DFT results

formula, symmetry, case, functional, atomic volume [Å³/atom], observed
CsLaNb2O7, P4/mmm, +2.25% uniaxial strain along [001], GGA-PBEsol, 15.6, "unstrained CsLaNb2O7 (P4/mmm): volume 15.49 Å³/atom (296 K, diffraction)"
HfZrNb2Si8, Imm2, -, MACE-MPA-0 (machine-learned potential), 15.7, -
Pt2Pb7Sn, Cm, -, GGA-PBEsol, 26.4, -
L12 Fe3Pd, -, no spin, GGA-PBEsol, 11.2, Fe3Pd (Pm-3m): volume 13.91 Å³/atom (diffraction)
Ga3Al3As5Sb, P3m1, +2% biaxial strain in the (0001) plane, GGA-PBEsol, 24.4, -
PbSbAsO6, P312, -, GGA-PBE, 14.2, -
In2GaSe2S, Cm, +2.4% biaxial strain in the (100) plane, PET-OMat-S+D3(BJ) (machine-learned potential), 27.7, -
Cd5Hg3Te8, Pm, -, Stillinger-Weber (force field), 33.9, -
W2MoS4Se2, P3m1, -2% uniaxial strain along [0001], GFN1-xTB (tight binding), 17.4, -
Ga6AlAs6Sb, Cm, +0.8% biaxial strain in the (001) plane, GFN1-xTB (tight binding), 24.6, -
CsAg3S2, C2/m, -, GGA-PBEsol, 23.1, volume 24.09 Å³/atom (diffraction)
YLuSi2O7, C2, +1.6% biaxial strain in the (001) plane, GGA-PBE, 13.3, -